DFT results

formula	space group	system	expt.	method	remark	result
YScSi$_{2}$O$_{7}$	C2, no. 5	-0.75% (001) biaxial strain	-	DFT (PBE)	-	cell length a 6.700 Å; lattice parameter b 8.710 Å; length of lattice vector c 4.768 Å; crystal density 3.681 g/cm³; mean nearest-neighbor separation 1.738 Å; minimum first-shell coordination distance d$_{min}$ of Sc 2.115 Å
Hf$_{2}$ZrO$_{6}$	P-3m1, no. 164	-	-	DFT (PBEsol)	-	ΔE$_{f}$ -3.59 eV/atom
V2W2CN3	Pmm2	+1% biaxial strain in the (001) plane	-	MACE-MPA-0 (machine-learned potential)	-	volume per atom 9.6 Å³/atom
SnSi$_{9}$	I-4m2, no. 119	-	-	MACE-MPA-0 (machine-learned potential)	-	ΔE$_{f}$ 0.06 eV/atom
Ga$_{3}$AlAs$_{3}$Sb	Cm, no. 8	+1.6% [001] uniaxial strain, lateral dimensions fixed	-	r2SCAN meta-GGA	-	m$_{e}$* 0.07 m_e
TiWO$_{5}$	Pmm2, no. 25	-	-	LAK	-	theoretical energy gap 0.65 eV
Ba$_{4}$Ti$_{2}$PtO$_{10}$	Cmce, no. 64	-	volume 14.81 Å³/atom (diffraction)	DFT (PBEsol)	-	volume per atom 14.6 Å³/atom
Hf2InC MAX phase	P63/mmc	+2.4% uniaxial strain along [1-100]	-	SevenNet-0 (machine-learned potential)	-	elastic strain energy 4.433 meV atom⁻¹; applied uniaxial stress (σ > 0 for tension) 3.304 GPa
MgHf	R-3m, no. 166	-	-	r2SCAN meta-GGA	without LO-TO splitting	highest Γ-point phonon frequency 237 cm-1
cubic rubidium manganese fluoride	-	-	a = 4.25 Å, density 4.356 g/cm³ (single crystal)	DFT (PBEsol)	-	cell length a 4.224 Å; crystal density 4.349 g/cm³; mean nearest-neighbor separation 2.287 Å; minimum first-shell coordination distance d$_{min}$ of Mn 2.112 Å; maximum first-shell Mn–neighbour separation r$_{max}$ 2.112 Å
M'-yttrium tantalate	-	-	-	DFT (PBE)	-	m$_{e}$* 1.87 m_e
TaV2MoSe6	R3	+2.25% biaxial strain in the (0001) plane	-	DFT (PBEsol)	doubtful: the average over energy may be far from the value at the Fermi level itself, and can even change the other way	spin polarization ratio near the Fermi energy 20.47 %
wurtzite indium antimonide	-	under 0.5 GPa	InSb (zincblende, F-43m) at ambient pressure: highest zone-centre phonon 179.6 cm⁻¹ (300 K, polarized micro-Raman)	DFT (PBE)	without LO-TO splitting	highest Γ-point phonon frequency 169 cm-1
wurtzite gallium nitride	P6$_{3}$mc, no. 186	ε$_{biax}$ = +3% in the (11-20) plane, all other strains zero	unstrained GaN (2H, P63mc): band gap 3.4 eV	HSE06@PBE	-	theoretical energy gap 2.57 eV
TaTi$_{2}$C$_{3}$	Immm, no. 71	sheared by +6.75% between the [001] and [100] axes	-	DFT (PBE)	-	density of states within about 0.2 eV of the Fermi energy 0.277 states/eV per atom; elastic strain energy 34.67 meV atom⁻¹; shearing stress 15.77 GPa
HgZnSSe	R3m	-	-	Stillinger-Weber (force field)	-	lowest optical phonon frequency at Γ (imaginary shown as negative) 74.97 cm-1
Sr$_{2}$CaZr$_{2}$O$_{7}$	I4mm, no. 107	-	-	DFT (PBE)	-	m$_{e}$* 0.54 m_e
face-centered cubic zirconium	-	-	-	DFT (PBEsol)	-	density of states within about 0.2 eV of the Fermi energy 1.431 states/eV per atom; average band velocity magnitude at E$_{F}$ 5.072 10⁵ m/s; orientationally averaged unscreened plasma frequency 6.880 eV; ρ$_{0λ}$ averaged over transport directions 5.684 10⁻¹⁶ Ω m²
AlGaSe$_{2}$Te	R3m, no. 160	-	-	DFT-LDA	-	density of states within about 0.2 eV of the Fermi energy 0.261 states/eV per atom
MgSiN2	P3m1	+0.5% biaxial strain in the (0001) plane	-	RPBE	-	volume per atom 11.4 Å³/atom
rutile (titanium dioxide)	-	sheared by +5.4% between the [110] and [001] axes	unstrained TiO2 (anatase, I41/amd): electron mass 1 m_e (smallest effective mass, slightly oxygen-deficient)	AM05	doubtful	m$_{e}$* 0.80 m_e
Ir$_{3}$NiSi$_{4}$	Pm, no. 6	-	-	WC	-	density of states within about 0.2 eV of the Fermi energy 0.247 states/eV per atom
Ge$_{4}$Se$_{3}$Te	Pm, no. 6	-3.6% (001) biaxial strain	-	r2SCAN+rVV10	-	volume per atom 23.6 Å³/atom
zinc sulfide	P6$_{3}$/mmc, no. 194	-	ZnS (8-layer polytype, P63mc): volume 19.71 Å³/atom (diffraction)	DFT (PBEsol)	-	volume per atom 16.0 Å³/atom